Calculated properties

- cobalt metaphosphate (CoP2O6) in #162: TPSSh (remark: not the ground state) volume 8.7 Å³ per atom [measured: CoP2O6 (C2/c): volume 11.84 Å³/atom (diffraction)]
- Mg2Rh in #12: DFT (LDA) volume 16.3 Å³ per atom
- HfZrGa in #129: DFT-HSE06 volume 20.6 Å³ per atom
- MnCo4Ga3 in #166, -1.2% biaxial strain in the (0001) plane: DFT-r2SCAN volume 11.4 Å³ per atom
- ε-Ti2N in P42/mnm, -3% biaxial strain in the (110) plane: DFT-HSE06 volume 11.5 Å³ per atom [measured: unstrained Ti2N (P42/mnm): volume 12.37 Å³/atom (diffraction)]
- InGa2AlP4 in #160: PET-MAD-S 1.6 (machine-learned potential) volume 21.6 Å³ per atom
- YSbO3 in #160, at 1.5 GPa: SG4 volume 17.0 Å³ per atom
- Ta3Mo5 in #5: r2SCAN+SOC volume 16.4 Å³ per atom
- CsK2BiF6 in #146: GAM volume 22.9 Å³ per atom
- Cd2Hg2ZnSe5 in R3m, +2.4% biaxial strain in the (10-10) plane: DFT-r2SCAN volume 28.5 Å³ per atom
- FePtPdCu in #22: r2SCAN+rVV10 volume 13.4 Å³ per atom
- B2 NiMn in Pm-3m: HSEsol volume 12.5 Å³ per atom [measured: volume 13.23 Å³/atom (diffraction)]
- Hg7S5Te2 in #160: DFT-HSE06 volume 28.5 Å³ per atom
- Ti2CuAg3 in #187: EAM (force field) volume 17.0 Å³ per atom
- MgScCu in #189: MACE-MPA-0 (machine-learned potential) volume 18.9 Å³ per atom
- YHfB4 in P6/mmm, 1 + 1 superlattice: rMS-RPBEl volume 11.0 Å³ per atom